Calculated properties

Y2O3 (C2/m) by DFT (LDA) => volume per atom 12.9 Å^3/atom [measured: Y2O3 (Ia-3): volume = 14.91 Å³/atom (diffraction)]
FeCo2PtB2 (Fmm2) by DFT-PBEsol => volume per atom 9.5 Å^3/atom